First-principles data

Calculations on AuPS4 in I-4 with WC yield a theoretical electronic band gap of 0.0 eV. Calculations on Cs₃AuTe in P6₃/mmc with rSCAN yield a theoretical electronic band gap of 2.2 eV. With PBE0, we obtain for ordered CuIn₀.₅Ga₀.₅O₂ in C2/m a theoretical electronic band gap of 2.6 eV. Calculations on Sr₂RuSnO₆ in P4/mbm with HSE06 hybrid DFT yield a theoretical electronic band gap of 0.0 eV. Calculations on Ta₂NbN₃ in R32 with PBE0+D3(BJ)-ATM yield a theoretical electronic band gap of 0.0 eV. With HSE06@PBE, we obtain for ordered Ga₀.₅Al₀.₅N in P3m1 (P = 0.5 GPa) a theoretical electronic band gap of 4.0 eV. With PBE+D3, we obtain for B₄N₃P in P-6m2 a theoretical electronic band gap of 0.3 eV. With r2SCAN meta-GGA, we obtain for TiVWGe₆ in P2 (+2.4% strain along the [010] axis, no transverse cell relaxation) a theoretical electronic band gap of 0.0 eV. With DFT (PBEsol), we obtain for BaTaNb₂O₆ in Amm2 a theoretical electronic band gap of 0.0 eV. Calculations on CsCl-type RuTa with revPBE yield a theoretical electronic band gap of 0.0 eV. With HSE06@PBE, we obtain for MgZnO2 in P3m1 (-3% uniaxial strain along [0001], other dimensions held) a theoretical electronic band gap of 3.6 eV. Experimentally, MgZnO2 (alloy, P63mc) has a band gap of 4.5 eV (film). Calculations on Li₅PS₄Cl₂ in Amm2 (+1.5% uniaxial strain parallel to [010]) with TPSS yield a theoretical electronic band gap of 3.0 eV. With HSE06@PBE, we obtain for PtP₂SnSe₆ in C2 a theoretical electronic band gap of 1.1 eV. Calculations on MgBe₂N₂ in P-3m1 with HSE06@PBE yield a theoretical electronic band gap of 5.6 eV. With DFT-LDA, we obtain for 19H-SiC in P3m1 a theoretical electronic band gap of 2.0 eV. When SiC (4H, P63mc) is measured, the band gap is 3.3 eV (approximate). Calculations on GaYN₂ in R3m with DFT (PBEsol) yield a theoretical electronic band gap of 1.1 eV. With DFT (PBEsol), we obtain for PtSn4 in Ccce (+2% biaxial strain in the (001) plane) a theoretical electronic band gap of 0.0 eV. In the lab, unstrained PtSn4 (orthorhombic PtSn4 type, Ccce) shows a band gap of 0 eV (metallic, no gap). Calculations on FeCo₂Te₄ in C2/m with WC yield a theoretical electronic band gap of 0.0 eV. Calculations on Pb2TiSnO6 in Pmm2 (+2% biaxial strain in the (100) plane) with DFT (PBEsol) yield a theoretical electronic band gap of 1.9 eV. Calculations on brizziite (NaSbO₃) (biaxially strained by -1.2% in the (0001) plane) with DFT (PBE) yield a theoretical electronic band gap of 2.8 eV. As measured, unstrained NaSbO3 (ilmenite, R-3) has a band gap of 3.6 eV. With HSE06@PBE, we obtain for Li₂AgSbBr₆ in Fm-3m a theoretical electronic band gap of 1.5 eV. With r²SCANh, we obtain for IrCo₃Si₄ in R3 (+2% strain along the [0001] axis, no transverse cell relaxation) a theoretical electronic band gap of 0.0 eV. With PBE0@PBE, we obtain for In2GaAlN4 in Pm a theoretical electronic band gap of 2.4 eV. Calculations on 3R-NbSe₂ with r²SCAN+rVV10 yield a theoretical electronic band gap of 0.0 eV. Measurements on NbSe2 (P63/mmc) find a band gap of 0 eV (a metal, no gap).